Calculated properties

According to r2SCAN, the (110) surface plane of zinc blende GaP (space group F-43m) (3.8 Å film) has a surface energy of 0.7 J/m2. As measured, the (110) surface of GaP (F-43m) has a surface energy of 1.9 J/m² (zinc-blende, (110) face).

According to LDA, monoclinic AlGa₃O₆ (space group Cm) has a formation energy referenced to the C2/m phases of Ga₂O₃ and Al₂O₃ of 7.665 meV per atom.

At the PET-OMat-S (machine-learned potential) level, monoclinic Mo₃Co₃SnGeSi₂ (space group Pm) shows a V/N of 15 Å3/atom.

At the PBEsol level, the point defect V(Cs)⁰ in tetragonal Cs₂ClBr (space group P4/mmm) (32-atom cell, from the pure elements) shows a formation energy E_f of 4.6 eV.

At the PBE level, rhombohedral LuAl₃O₆ (space group R3) shows a calculated maximum bandgap in the neighbourhood of the Fermi energy of 4.850 eV and a calculated energy gap between occupied and unoccupied states of 4.850 eV.

At the PBEsol level, the (11-20) surface plane of hexagonal MoN (space group P6₃/mmc) (5.7 Å film) shows a mean density of states in a window of roughly ±0.2 eV centred on EF of 0.568 states/eV per atom.

At the r2SCAN level, Y4CaCdSe8 (space group F-43m) shows a directionally averaged hole effective mass (harmonic mean) of 0.571 m₀.

According to PET-OMat-S (machine-learned potential), the (11-20) surface plane of trigonal Hg₂SeTe (space group P3m1) (4.6 Å film) has a surface energy of 0.0 J/m2.

According to LDA, a free-standing 2D crystal of monoclinic Bi₂InSbTe₆ (space group Pm) (2 layers) (remark: doubtful) has an E_vac − E_CBM of 5.1 eV.

At the PBEsol level, the (010) surface plane of orthorhombic Nb₆AsP₅ (space group Imm2) (15.0 Å film) shows a WF of 4.7 eV.

At the PBE level, the (0001) surface plane of hexagonal close-packed Al (11.7 Å film) shows an average distance from each atom to its closest neighbor of 2.855 Å, a z_max − z_min of the slab's atomic positions of 9.545 Å and a minimum atomic pair distance r_min of 2.855 Å.

According to LDA, the (010) surface of CdBiS2Br (space group C2/m) (6.0 Å film) has an IP of 5.8 eV.

According to PBEsol, WC-type TaC (space group P-6m2) has a mean density of states in a window of roughly ±0.4 eV centred on EF of 0.722 states/eV per atom.

According to PBE, trigonal Mg₄SnSi₃N₈ (space group P3m1) (remark: doubtful: it includes the strain energy of another functional's geometry) has a formation energy referenced to the P3m1 phases of MgSiN₂ and MgSnN₂ of -3.836 meV per atom.

According to r2SCAN, the point defect Cl(S) (next to 3 Ta) in hexagonal TaWS₄ (space group P-6m2) (1 in 16) has a mean density of states in a window of roughly ±0.4 eV centred on EF of 0.229 states/eV per atom.

At the PBE level, the (110) surface plane of tetragonal GaAlN₂ (space group P4/mmm) (6.2 Å film) shows an IP of 4.3 eV.

According to LDA, the (100) surface of HfO2 (space group P42/nmc) (8.9 Å film) has an E_vac − E_CBM of 2.2 eV. When HfO2 (phase not stated) is measured, the electron affinity is 2.5 eV.

According to HSE06@PBE, As substituting for Sb in NaSb3F10 (space group P63) (1 in 6) has a calculated maximum bandgap in the neighbourhood of the Fermi energy of 6.208 eV and a calculated energy gap between occupied and unoccupied states of 6.208 eV. Measurements on undoped NaSb3F10 (P63) find a band gap of 5.0 eV.

At the PBEsol level, the (111) surface plane of L12 AgPt₃ (4.5 Å film) shows a surface energy of 1.6 J/m2.

At the PBEsol level, a free-standing 2D crystal of MoSe₂ shows an E_vac − E_CBM of 3.9 eV.

At the PBEsol level, the (11-20) surface plane of rhombohedral InAlO₃ (space group R3c) (5.2 Å film) shows an average distance from each atom to its closest neighbor of 1.916 Å, a z_max − z_min of the slab's atomic positions of 4.345 Å and a minimum atomic pair distance r_min of 1.838 Å.

At the PBEsol level, the (100) surface of FeB-type HfSi (space group Pnma) (6.8 Å film) shows a mean density of states in a window of roughly ±0.2 eV centred on EF of 0.491 states/eV per atom.

According to LDA, monoclinic HfTiGeSi₃ (space group C2) has a mean density of states in a window of roughly ±0.2 eV centred on EF of 0.352 states/eV per atom.

According to MACE-MPA-0 (machine-learned potential), a neutral Al-on-Ga antisite in Al2InGaO6 (space group R3) (40-atom cell, from the pure elements) has a formation energy E_f of -2.8 eV.